Computed values

| Compound | Symmetry | System | Functional | Remark | Result | lab value |
|---|---|---|---|---|---|---|
| Al₃Sc₂YN₆ | Cm | - | PW91 | doubtful: it includes the strain energy of another functional's geometry | formation enthalpy -1.36 eV atom⁻¹ | - |
| Ga₂S₃ | P3̄m1 | fixed In₂S₃ cell | PBE+D3(BJ) | - | mean nearest-neighbour distance 2.502 angstrom; mean Ga-site bond distance (CN = 6) 2.602 angstrom | - |
| Zn₃Cd₂Mg₃S₈ | Cmm2 | - | GGA-PBEsol | - | mh* (harmonic average over directions) 0.493 mₑ | - |
| SnSi₃C₂Ge₂ | Cmm2 | at p = 5 GPa | SCAN | - | D(E) averaged from about 0.2 eV below to about 0.2 eV above EF 0.188 states/eV per atom | - |
| BiSb₃Se₆ | - | sheet | HSE | - | VBM depth below vacuum 5.80 eV | - |
| AlN | F4̄3m | -1% (111) biaxial strain | GGA-PBEsol | - | atomic volume 10.3 Å3/atom | unstrained AlN (P63mc): volume = 10.43 Å³/atom (diffraction) |
| W2TiGeSi5 | I4mm | - | GGA-PBE | - | D(E) averaged from about 0.2 eV below to about 0.2 eV above EF 0.240 states/eV per atom | - |
| MgSiO₃ | Cm | at p = 10 GPa | HSE06@PBE | - | calculated E_gap 4.14 eV | MgSiO3 (enstatite, Pbca) at ambient pressure: band gap = 8.8 eV (300 K, normal-incidence specular reflectance) |
| LiInSe2 | I4/mcm | - | r²SCAN | - | calculated E_gap 1.79 eV | LiInSe2 (Pna21): band gap = 2.86 eV |
| Sn3SiGe2O12 | P2 | - | GGA-PBEsol | - | calculated E_gap 2.24 eV | - |
| sodalite-type MgO | - | - | HSE06@PBE | - | calculated E_gap 4.50 eV | MgO (Fm-3m): band gap = 7.8 eV (direct) |
| A15 V₃Si | Pm3̄n | - | r²SCAN | - | atomic volume 12.8 Å3/atom | volume = 13.30 Å³/atom (diffraction) |